First-principles data

NbHf3S8 in #10; PBE+D3(BJ); calculated energy gap 0.00 eV
Co3PdGeSi3 in #146, ε_biax = +1% in the (0001) plane; GGA-PBE; calculated energy gap 0.00 eV
ordered Mg0.5Zn0.5WO4 in #3, ε_biax = +1% in the (001) plane; PBE0@PBE; calculated energy gap 5.54 eV
LaAu3SiAl in #10; GGA-PBE; calculated energy gap 0.00 eV
Cr2AlCuTe6 in #146; HSE; calculated energy gap 0.00 eV
AuNiSi4 in #123, 6 GPa; r²SCAN; calculated energy gap 0.00 eV
B1 LiCl, under biaxial strain of +2% in the (110) plane, other dimensions fixed; GW (G₀W₀@PBE); calculated energy gap 8.95 eV [expt.: unstrained LiCl (rock-salt, Fm-3m): band gap = 9.5 eV (approximate)]
NbScLi4N4 in #10; HSE; calculated energy gap 1.86 eV
2H-WSe2 in #194; optB88-vdW; calculated energy gap 1.04 eV [expt.: band gap = 1.2 eV (layer-type)]
ordered Cd0.5Hg0.5S0.5Te0.5 in #156, ε_biax = +1% in the (0001) plane; HSE; calculated energy gap 0.00 eV
TaBiSn2O6 in #87; LDA; calculated energy gap 1.04 eV
Hf4CN3 in Pmmm, +2.4% uniaxial strain along [001], other dimensions held; GGA-PBE; calculated energy gap 0.00 eV
ordered Al0.25In0.75P0.25As0.75 in #6, 4.5 GPa; AM05; calculated energy gap 0.53 eV
cubic TaPb2ScO6; PBE0; calculated energy gap 4.76 eV
SnHfMg2O6 in #123; HSE06@PBE; calculated energy gap 2.18 eV
V3Ti3C4Si2 in #156; r²SCAN; calculated energy gap 0.00 eV
rhombohedral Bi2Se3; LDA (VWN) (remark: doubtful: the gap is so narrow that the bands may be crossed or inverted); calculated energy gap 0.04 eV [expt.: band gap = 0.28 eV (tetradymite type)]
ordered Si0.5Sn0.5 in #186; HSE06@PBE; calculated energy gap 0.69 eV
ordered GaTe0.5Se0.25S0.25, nanosheet, uniaxial strain of -2% parallel to the shortest primitive vector; GGA-PBE; calculated energy gap 1.49 eV
NbSTe in #164, 25% unlike-species pairs, P3m1 ordering; LDA; calculated energy gap 0.00 eV
Cu2SrSb2 in #115; LDA; calculated energy gap 0.00 eV [expt.: Cu2SrSb2 (P4/nmm): band gap = 0 eV (a metal, no gap)]
AlLaBaO4 in #107; HSE06@PBE; calculated energy gap 4.57 eV
ordered AlP0.25As0.75 in #7; PBE0; calculated energy gap 2.85 eV
LiSbO2 in #166; HSE06@PBE; calculated energy gap 1.43 eV